Simulation summary

We ran GGA-PBEsol on a neutral Ca vacancy in CdCaO2 (space group P-4m2) (32-atom cell, from the pure elements) and found that its E_form is 9.08 eV.
We ran HSEsol on a neutral silicon antisite on the germanium site (Si_Ge) (next to 4 Ge) in Ge5Si3 (space group P-43m) (32 atoms per supercell) and found that its computed max. energy gap near E_F is 0.919 eV and its computed energy gap between occupied and unoccupied states is 0.919 eV.
When a 2D sheet of PtS4Sn (space group P2/m) (1 ML) is calculated with LDA, the orientationally averaged effective hole mass (harmonic average) is 0.473 m_e.
When a 2D sheet of 2H-SSeW (space group P63mc) (3-layer slab) is calculated with r²SCAN+D3(BJ) (remark: doubtful), the ionization energy is 5.83 eV.
We ran HSE06@PBE on HfO8Si2Sn (space group P-1) and found that its computed VBM–CBM gap is 4.41 eV.
We ran HSE06@PBE on the (10-11) surface of In2S3 (space group R-3c) (5.5 Å film) and found that its ionization energy is 6.86 eV.
We ran LDA on the (100) surface plane of As2CoMn (space group Pmn21) (slab thickness = 5.2 Å) and found that its D(E) averaged from about 0.2 eV below to about 0.2 eV above E_F is 0.812 states/eV per atom, its electron spin polarization in an energy window around E_F is -9.78 % and its max. atomic spin moment m_s is 3.318 Bohr magnetons.
We ran r²SCAN on the (001) surface plane of N3Ta2Ti (space group I4/mmm) (slab thickness = 19.5 Å) (remark: doubtful: it includes the strain energy of another functional's geometry) and found that its surface formation energy is 1.03 J/m^2.
When a sheet of WS2 (space group P63/mmc) (1 layer) is calculated with HSE, the computed VBM–CBM gap is 2.42 eV. As measured, WS2 (P63/mmc) has a band gap of 2.14 eV (film, 1 layer).
We ran HSE06@PBE on SnO2 (space group P42/nmc) and found that its computed VBM–CBM gap is 2.18 eV. Measurements on SnO2 (rutile, P42/mnm) find a band gap of 3.5 eV.
We ran HSE06@PBE on the (11-20) surface of InAlSb2 (space group P3m1) (8.9 Å film) and found that its computed E_g^dir is 1.848 eV.
We ran TPSS on La2Zn (space group I4/mcm) and found that its D(E) averaged from about 0.4 eV below to about 0.4 eV above E_F is 1.182 states/eV per atom.
We ran SCAN on CGe2Si (space group P3m1) and found that its D(E) averaged from about 0.2 eV below to about 0.2 eV above E_F is 0.123 states/eV per atom.
We ran GGA-PBE on a neutral missing silicon atom (v_Si) (site 4 of 4) in C5PbSi4 (space group R3m) (30-atom cell, chemical potentials of the pure elements) and found that its E_form is 6.97 eV.
We ran GGA-PBEsol on Mg3O8P2 (space group R-3m) and found that its enthalpy of formation is -2.56 eV/atom. As measured, Mg3O8P2 (P21/c) has a formation enthalpy of -3780.7 kJ/mol (298 K).
When BiSbTe3 (space group P2/m) is calculated with r²SCAN+D4 (remark: doubtful: the gap is so narrow that the bands may be inverted), the orientationally averaged effective hole mass (harmonic average) is 0.035 m_e. In the lab, BiSbTe3 (R-3m) shows a hole mass of 0.14 m_e (single crystal, cyclotron mass, p-type metallic sample, Shubnikov-de Haas oscillations).
We ran rSCAN on AlB2-type B2Y and found that its D(E) averaged from about 0.4 eV below to about 0.4 eV above E_F is 0.293 states/eV per atom.
We ran GGA-PBE on the (110) surface of Mg2CdZnO4 (space group P4mm) (6.6 Å film) and found that its ionization energy is 4.90 eV.
We ran LDA on a substitutional boron impurity (B_C) in a sheet of C (substituted fraction x = 1/54) and found that its work function is 5.19 eV.
We ran r²SCAN on arsenic replacing sulfur (As_S) (site 4 of 4) in S5Se2Sn4Te (space group Cm) (substituted fraction x = 1/10) and found that its lattice parameter a is 13.10 angstrom, its b is 7.736 angstrom, its c lattice constant is 7.445 angstrom, its mean distance between the dopant and its 3 nearest neighbours is 2.732 angstrom and its per-atom volume change ΔV/V_0 is 0.637 %.
When the (110) surface plane of cubic F2Sr (slab thickness = 10.4 Å) is calculated with r²SCAN, the computed E_g^dir is 6.288 eV.
When ZnCdHg10Te12 (space group P1) is calculated with GGA-PBEsol, the orientationally averaged effective hole mass (harmonic average) is 0.518 m_e and the enthalpy of mixing ΔH_mix from the P1 end members CdHg5Te6 and ZnHg5Te6 is 0.633 meV/atom.
We ran GGA-PBEsol on AlAsGaN (space group P3m1) and found that its D(E) averaged from about 0.2 eV below to about 0.2 eV above E_F is 0.105 states/eV per atom.
When a neutral missing carbon atom (v_C) (site 3 of 3) in C5Ti8 (space group R-3m) (C-rich environment, 26 atoms per supercell) is calculated with GGA-PBEsol, the E_form is 2.07 eV.
When Hf4ZrC5 (space group Immm) is calculated with GGA-PBEsol, the enthalpy of formation is -1.00 eV/atom.
We ran PBE+D3(BJ) on a neutral Mo vacancy (site 1 of 4) in Mo4SSe7 (space group P3m1) (36-atom cell) (remark: doubtful: the moment doesn't fit the electron count, so bands are partly filled on this k-mesh) and found that its net magnetic moment of the simulation cell (spin only) is 0.750 Bohr magnetons and its max. atomic spin moment m_s is 0.122 Bohr magnetons.
When AlGa2In2P5 (space group Cm) is calculated with GGA-PBEsol, the orientationally averaged effective hole mass (harmonic average) is 0.217 m_e, the G_H is 41.67 GPa and the E_VRH is 105.9 GPa.
When the (010) surface of In2GaAlAs4 (space group Cm) (6.2 Å film) is calculated with GGA-PBEsol, the average nearest-neighbor distance is 2.496 angstrom, the film thickness t from the outermost nuclear positions is 4.758 angstrom and the separation of the closest pair of atoms is 2.424 angstrom.
We ran GGA-PBE on phosphorus replacing carbon (P_C) (site 2 of 3) in moissanite-6H (CSi) (substituted fraction x = 1/24) and found that its lattice parameter a is 3.118 angstrom, its c lattice constant is 15.31 angstrom, its mean distance between the dopant and its 4 nearest neighbours is 2.171 angstrom and its per-atom volume change ΔV/V_0 is 2.444 %.
We ran LDA on In (space group I4/mmm) and found that its D(E) averaged from about 0.2 eV below to about 0.2 eV above E_F is 0.480 states/eV per atom and its Fermi-surface average of v_F is 14.13 10⁵ m/s.
We ran GGA-PBEsol on CGeSi2 (space group R3m) and found that its lattice parameter a is 3.512 angstrom, its c lattice constant is 17.70 angstrom, its D_calc is 3.710 g/cm^3, its average nearest-neighbor distance is 2.043 angstrom and its separation of the closest pair of atoms is 1.900 angstrom.
When O5Ti4 (space group I4/m) is calculated with GFN1-xTB (tight binding), the D(E) averaged from about 0.4 eV below to about 0.4 eV above E_F is 1.843 states/eV per atom.